{"compound": "La2NiO4", "space_group": "Fmmm", "system": "+6.75% shear strain between [001] and [110]", "method": "r2SCAN", "highest spin magnetic moment among all atomic sites [Bohr magnetons]": 1.496, "energy relative to the unstrained structure [meV atom⁻¹]": 14.02, "shearing stress [GPa]": 4.967, "lab value": "unstrained La2NiO4 (P42/ncm): ordered moment 1.7 μB (for Ni, roughly)"}
{"compound": "wurtzite CuCl", "system": "+1.6% uniaxial strain along [1-100]", "method": "PBE", "cell length a [angstrom]": 3.856, "length of lattice vector c [angstrom]": 6.298, "volumetric mass density [g/cm³]": 4.104, "mean NN distance [angstrom]": 2.339, "shortest Cu–neighbor distance in the first coordination shell [angstrom]": 2.339, "longest Cu–neighbour distance in the first coordination sphere [angstrom]": 2.360, "lab value": "unstrained CuCl (wurtzite, P63mc): a = 3.91, c = 6.42 Å (high-temperature phase); unstrained CuCl (γ, zincblende, F-43m): density 4.14 g/cm³"}
{"compound": "SnSSe", "space_group": "R3m", "system": "on the lattice of WSSe", "method": "rev-vdW-DF2", "near-Fermi-level density of states (DOS, window half-width ≈ 0.2 eV) [states/eV per atom]": 0.640, "mean Fermi velocity ⟨vF⟩ [10⁵ m/s]": 6.713}
{"compound": "Sr3MgSi8", "space_group": "R32", "method": "PBE", "computed band gap [eV]": 0.0}
{"compound": "TiTa5Ir6", "space_group": "P2/m", "system": "at 12 GPa", "method": "PBE", "near-Fermi-level density of states (DOS, window half-width ≈ 0.4 eV) [states/eV per atom]": 0.661}
{"compound": "CuPt-ordered Ga2PAs", "space_group": "R3m", "system": "+0.8% uniaxial strain along [0001]", "method": "PBE", "atomic volume [Å3/atom]": 22}
{"compound": "rhombohedral LaGaO3", "space_group": "R-3c", "system": "+1.5% biaxial strain in the (0001) plane", "method": "PBEsol", "energy relative to the unstrained structure [meV atom⁻¹]": 5.663, "average in-plane stress (tensile positive) [GPa]": 5.345}
{"compound": "TaWO4", "space_group": "P-421m", "system": "-1.5% uniaxial strain along [100]", "method": "r2SCAN", "length of lattice vector c [angstrom]": 5.707, "volumetric mass density [g/cm³]": 10.32, "mean NN distance [angstrom]": 1.992, "shortest O–neighbor distance in the first coordination shell [angstrom]": 1.939, "longest O–neighbour distance in the first coordination sphere [angstrom]": 2.105, "mean ε_trans [%]": 0.608}
{"compound": "SiP", "system": "two-dimensional crystal", "method": "r2SCAN", "CBM depth below vacuum [eV]": 3.9}
{"compound": "MoReSe4", "space_group": "P-6m2", "method": "WC", "computed band gap [eV]": 0.0}
{"compound": "CsCl-type RuSi", "space_group": "Pm-3m", "system": "+1.5% biaxial strain in the (110) plane", "method": "PBEsol", "remark": "without LO-TO splitting", "maximum zone-center phonon frequency (no LO-TO splitting) [cm^-1]": 260}
{"compound": "ordered In0.25Ga0.75N", "space_group": "Pm", "method": "PBE+D3", "hole effective mass (harmonic mean over directions) [mₑ]": 0.312}
{"compound": "VMoGe4", "space_group": "P6222", "method": "PBE", "highest spin magnetic moment among all atomic sites [Bohr magnetons]": 0.320}
{"compound": "c-BN", "system": "at 6 GPa", "method": "MS2", "atomic volume [Å3/atom]": 6, "lab value": "BN (F-43m) at ambient pressure: volume 5.91 Å³/atom (diffraction)"}
{"compound": "WCr2B3", "space_group": "Amm2", "system": "+2% biaxial strain in the (001) plane", "method": "PET-OMat-S (machine-learned potential)", "atomic volume [Å3/atom]": 9}
{"compound": "A15 V3Pt", "space_group": "Pm-3n", "system": "+1% uniaxial strain along [001]", "method": "PBE", "atomic volume [Å3/atom]": 14, "lab value": "unstrained V3Pt (Pm-3n): volume 13.95 Å³/atom (diffraction)"}
{"compound": "Tl2SiSe3", "space_group": "P-1", "method": "PET-OMAD-S (machine-learned potential)", "ΔHf [eV/atom]": -0.4}
{"compound": "TiSiC2", "space_group": "P63mc", "method": "HSE06", "computed band gap [eV]": 1.9}
{"compound": "V5CN4", "space_group": "I4/m", "method": "AM05", "Fermi-level density of states [states/eV per atom]": 0.752}
{"compound": "ordered TaSe1.5S0.5", "system": "two-dimensional crystal", "method": "PBEsol", "mean NN distance [angstrom]": 2.531, "height difference Δz between the highest and lowest atoms [angstrom]": 3.352, "cell length a [angstrom]": 6.821, "mean distance between the tantalum site and the 6 closest atoms [angstrom]": 2.553}
{"compound": "Sn4Ge3C", "space_group": "Pm", "method": "PBEsol", "ΔHf [eV/atom]": 0.4}
{"compound": "Fe7Co6Ni", "space_group": "P2/m", "system": "+1% biaxial strain in the (001) plane", "method": "PBE", "computed band gap [eV]": 0.0}
{"compound": "Ca6Cr5O15", "space_group": "P1", "method": "PBE+U", "computed gap between occupied and unoccupied bands at the sampled k-points (may overestimate the band gap, reported as 0 below 0.1 eV) [eV]": 1.18}
{"compound": "Mg3Zn2O5", "space_group": "R-3m", "system": "-4.5% biaxial strain in the (0001) plane", "method": "rigid-ion Morse (force field)", "energy relative to the unstrained structure [meV atom⁻¹]": 48.37, "average in-plane stress (tensile positive) [GPa]": -19.92}